r2SCAN gives SnZrPtSTe4Se (Cm, no. 8) a formation enthalpy of -0.6 eV per atom.

HSE06 predicts that the (100) surface of Sb6S2Te7 (C2/m, no. 12) (8.3 Å slab) has a surface energy per unit area of 0.1 J m-2.

WC predicts that Sn substituting for Al (SnAl) in La3TiAlS7 (P63, no. 173) (1 out of 4) has a D(E) averaged from about 0.4 eV below to about 0.4 eV above EF of 0.295 states/eV per atom, a spin polarization near the Fermi level of 52.11 %, a total spin moment per cell of 7.851 Bohr magnetons and a maximum spin magnetic moment on a single atom of 1.345 Bohr magnetons.

HSE12 predicts that a neutral B monovacancy (VB) (site 2 of 3) in Al2B5N7 (Cm, no. 8) (cell size N_atoms = 42) (remark: doubtful) has a computed largest energy gap near the Fermi level of 2.097 eV.

r2SCAN predicts that a neutral K vacancy (site 2 of 3) in K3WO3F3 (R3) (30-atom cell, from the pure elements) has a formation energy of 5.7 eV.

WC predicts that the (110) surface of Ag8Sb (I4/mmm, no. 139) (12.3 Å slab) has a D(E) averaged from about 0.2 eV below to about 0.2 eV above EF of 0.323 states/eV per atom.

HSE06 gives Ag substituting for Pd (AgPd) in Rh2Pd (P-3m1, no. 164) (1 out of 9) a D(E) averaged from about 0.4 eV below to about 0.4 eV above EF of 1.024 states/eV per atom.

BEEF-vdW predicts that ErSCl (Pmmn) has a magnetization M of 1.0 μ_B/atom.

r2SCAN gives Ba2InPbP (P21/m, no. 11) a unit cell dimension a of 8.160 Å, a length of lattice vector b of 4.790 Å, a lattice constant c of 10.15 Å, a ρ of 5.494 g/cm3, a ⟨dNN⟩ of 2.844 Å and a cell angle beta (conventional cell) of 107.0 degrees.

MACE-MPA-0 (machine-learned potential) predicts that Fe substituting for Mn (FeMn) in LaMn2SiN (Cmcm, no. 63) (1 out of 12) (remark: not the ground state) has a substitution energy of 0.1 eV.

PET-OMat-S (machine-learned potential) predicts that Ca3Ag2Zn (Cmmm) has a formation enthalpy of -0.3 eV per atom.

PBEsol+D3(BJ) gives BaZnIn3 (I4mm, no. 107) (remark: doubtful: it includes the strain energy of another functional's geometry) a formation enthalpy of -0.4 eV per atom.

DD-RSH-CAM predicts that Ti replacing I (site 2 of 4) in NaAuI4O12 (P1) (1 in every 8 substituted) has a computed largest energy gap near the Fermi level of 3.432 eV, a computed gap between the highest occupied and lowest unoccupied levels of 3.432 eV, a total spin moment per cell of 1 Bohr magnetons and a maximum spin magnetic moment on a single atom of 0.332 Bohr magnetons. Experimentally, undoped NaAuI4O12 (P1) has a band gap of 2.6 eV.

r2SCAN predicts that Hf substituting for Nb (HfNb) in palmierite-type Ba3Nb2O8 (1 out of 4) has a total spin moment per cell of 1 Bohr magnetons and a maximum spin magnetic moment on a single atom of 0.250 Bohr magnetons.

r2SCAN gives neutral Ga on the P site (GaP) (next to 4 Ga) in InGa2Al3P6 (P3m1, no. 156) (cell size N_atoms = 48) a mean outward NN displacement Δr around the defect of 0.083 Å and a maximum change in position of a host atom of 0.095 Å.

HSE06 predicts that Ga substituting for Cu (GaCu) in Ti2Pt2NiCuAl2 (P-4m2, no. 115) (1 out of 4) has a substitution energy of 0.3 eV.